Simulation summary

DFT (PBEsol) predicts that cubic bismuth fluoride (initial structure: P-43m) has a V/N of 11.5 Å³/atom. Experimentally, BiF3 (Fm-3m) has a volume of 12.09 Å³/atom (295 K, diffraction). DFT (PBEsol) predicts that TaTi$_{2}$N$_{3}$ (R32, no. 155) has a density of states within about 0.2 eV of the Fermi energy of 0.741 states/eV per atom.